DFT results

Formula	Symmetry	System	Method	Result	expt.
chalcopyrite MgSnP2 (110)	-	-	r2SCAN+rVV10	surface energy γ 0.91 J/m^2	-
LaScPd2Bi2	R3m	temperature: 300, bands: hse06	derived from Boltzmann transport at a constant relaxation time (r2SCAN's bands fitted to HSE06's, with spin-orbit coupling), and from Boltzmann transport with scattering in proportion to the density of states (r2SCAN's bands fitted to HSE06's, with spin-orbit coupling)	zero-doping Seebeck coefficient α at 300 K on which the constant-τ and τ⁻¹ ∝ DOS models agree 83 μV K⁻¹	-
Be2CoTe3	Imm2	-	HSE	theoretical electronic band gap 2.05 eV	-
TiTaO3N	P2_1	-	r2SCANh	static dielectric constant ε_0 51.7	-
CaNH	R3m	-	HSE	theoretical lowest direct bandgap 3.96 eV	-
Sn4SbTe7	P-3m1	-	r2SCAN+rVV10	crystallographic density D_x 6.43 g/cm³; ΔE vs. competing phases 5 meV per atom; E_coh 3.07 eV per atom; DOS at E_F 0.45 per eV per atom	-
Be3AlPSe3	R3m	-	HSE	theoretical electronic band gap 2.68 eV	-
Cu2InBS4	I-4	-	HSE	total magnetic moment per atom 0.00 μB/atom	-
AgCuCdSiSe4 (110)	I-4	-	r²SCAN	surface energy γ 0.49 J/m^2	-
Co3B	Cmcm	-	r²SCAN	maximum atomic magnetic moment μ_max 1.65 μB; magnetization 1.36 T; magnitude of the spin polarization at the Fermi level 60 %; energy gain of the FM state over the most stable alternative spin configuration 58 meV per magnetic atom	Co3B (Fe3C type, Pnma): saturation moment per atom 0.833 μB; Co3B (Pnma): ordered moment 1.116 μB (for Co, saturation magnetization)
Ca2SnGeTe4	Pm	start: r²SCAN, carriers: holes	G0W0@r2SCAN, with spin-orbit coupling where it matters, at 300 K	valence-band density of states mass from G₀W₀ 0.23 m_e	-
CdGe4As2	I41/amd	-	r²SCAN	bulk modulus 63 GPa	-